DFT results

Within DFT-PBEsol, LiB2C4 (Amm2) is found to have a N(E) within ~0.2 eV of EF of 0.224 states/eV per atom. Within DFT (LDA), Heusler SnRh2Mn(110) surface (#225) (4.4-Å-thick slab) is found to have a N(E) within ~0.2 eV of EF of 0.786 states/eV per atom, a spin polarization near EF of 32.43 % and a maximum local spin moment of 3.651 μB. A free-standing 2D crystal of LiOH (#129) (1-layer slab) was studied in DFT (LDA), where its conduction band minimum below the vacuum level equals 1.30 eV. Within revPBE, V12CdHgGe2 (Fm-3) (remark: doubtful) is found to have a N(E) within ~0.4 eV of EF of 1.378 states/eV per atom. Mo (Im-3m) was studied in rSCAN, where its N(E) within ~0.2 eV of EF equals 0.590 states/eV per atom and its Fermi-surface average of vF equals 8.140 10⁵ m/s. Within DFT (LDA), a neutral W-on-Te antisite in a sheet of WTe2 (36-atom cell, Te-rich) (remark: doubtful: it includes the strain energy of another functional's geometry) is found to have a formation energy of 5.27 eV. Within DFT-PBEsol, Sn_As in ZnSiAsBi (#160) (1/7 substitution) is found to have a N(E) within ~0.4 eV of EF of 0.167 states/eV per atom. Within HSE06@PBE, a free-standing 2D crystal of β-GaSe (1-layer slab) is found to have a calculated electronic band gap of 2.85 eV. Experiment gives GaSe (P63/mmc) a band gap of 3.5 eV (film, doped, 1 layer, 77 K, scanning tunnelling spectroscopy). ordered Sc0.6Al0.4N (#12) was studied in DFT-PBEsol, where its volume equals 10.1 Å^3/atom. Within DFT (LDA), θ-Al2O3 is found to have a formation energy of -3.35 eV/atom. Experimentally, Al2O3 (α, R-3c) has a formation enthalpy of -1675.7 kJ/mol, or -3.4735 eV/atom. Within DFT-PBEsol, SrNaP(10-10) surface (#189) (6.7-Å-thick slab) is found to have a calculated lowest direct bandgap of 0.371 eV. ordered Ga0.5Al0.5N (#156) was studied in PET-OMat-S (machine-learned potential), where its formation energy equals -0.98 eV/atom. AlB3N2P2(010) surface (#8) (6.1-Å-thick slab) was studied in PBE+D3, where its conduction band minimum below the vacuum level equals 3.95 eV. Within DFT-r2SCAN, Cl_S (site 4 of 4) in ordered Hf0.5Ti0.5S2 (#7) (1/16 substitution) is found to have a lattice parameter a of 6.014 angstrom, a cell length b of 6.197 angstrom, a unit-cell edge length c of 6.245 angstrom, an average distance from the impurity site to the 3 nearest atoms of 2.591 angstrom and a per-atom volume change ΔV/V0 of 0.404 %. Within r²SCAN+D3(BJ), a free-standing 2D crystal of MoSeTe (#164) (1-layer slab) is found to have a harmonic mean of the directional hole effective masses of 0.760 m_e. A sheet of In4Te2SeS (Pm) (1 layer) was studied in DFT (LDA), where its calculated electronic band gap equals 1.33 eV. In2Ga4AsN5 (Cm) was studied in DFT-PBE, where its crystallographic density Dx equals 6.079 g/cm^3, its mean nearest-neighbour distance equals 2.051 angstrom, its lattice parameter a equals 18.21 angstrom, its cell length b equals 3.439 angstrom, its unit-cell edge length c equals 5.701 angstrom and its conventional unit-cell parameter β equals 90.11 deg. Within DFT-PBEsol, AlBNAs(010) surface (#8) (6.6-Å-thick slab) is found to have a mean nearest-neighbour distance of 1.665 angstrom, a separation of the film's two opposite outermost atomic planes of 6.672 angstrom and a smallest interatomic separation of 1.354 angstrom. Te substituting for Br in rock-salt NaBr (Fm-3m) (1 in 16) was studied in DFT-PBE, where its lattice parameter a equals 6.075 angstrom, its average distance from the impurity site to the 6 nearest atoms equals 3.152 angstrom and its per-atom volume change ΔV/V0 equals 2.013 %. Within rev-vdW-DF2, PdTa2Se6 (#12) is found to have a N(E) within ~0.2 eV of EF of 0.158 states/eV per atom. Within vdW-DF-cx, neutral Cd_Sn in Sn2Zn3CdO8 (#44) (relative to the pure elements, supercell of 28 atoms) (remark: doubtful: it includes the strain energy of another functional's geometry) is found to have a formation energy of 4.33 eV. B11 AgTi was studied in PET-OMat-S (machine-learned potential), where its volume equals 17.5 Å^3/atom. Experiment gives AgTi (P4/mmm) a volume of 17.17 Å³/atom (diffraction). Within PET-MAD-S 1.6 (machine-learned potential), neutral V_C (site 3 of 3) in TaC (#186) (36-atom cell, Ta-rich growth conditions) is found to have a formation energy of 1.55 eV. Within PET-OMat-S (machine-learned potential), Ga2SbBi(11-20) surface (#160) (8.9-Å-thick slab) is found to have a γ_surf of 0.36 J/m^2. Within DFT-r2SCAN, Ni3PtGe2Si2 (#38) is found to have a N(E) within ~0.4 eV of EF of 0.274 states/eV per atom. The (110) surface of zinc-blende ZnS (F-43m) (7.6 Å film) was studied in PET-MAD-S 1.6 (machine-learned potential), where its γ_surf equals 0.54 J/m^2. A free-standing 2D crystal of NbSe2 (#194) (3 layers thick) was studied in optB88-vdW, where its work function equals 5.72 eV. Measurements on NbSe2 (P63/mmc) find a work function of 5.9 eV. AlSe (C2/m) was studied in r²SCAN+rVV10, where its calculated largest energy gap near the Fermi level equals 1.487 eV and its calculated HOMO-LUMO gap equals 1.487 eV. PbHgNi2 (#187) was studied in PET-OMat-S (machine-learned potential), where its formation energy equals 0.10 eV/atom. Al2In2P3Sb (#6) was studied in DFT-r2SCAN, where its calculated largest energy gap near the Fermi level equals 1.100 eV and its calculated HOMO-LUMO gap equals 1.100 eV. CoIn2Na3O6(010) surface (#12) (4.7-Å-thick slab) was studied in DFT-PBEsol, where its γ_surf equals 1.32 J/m^2. Within SevenNet-l3i5 (machine-learned potential), ordered Si0.25Ge0.75O2 (#156) is found to have a formation energy of -1.81 eV/atom.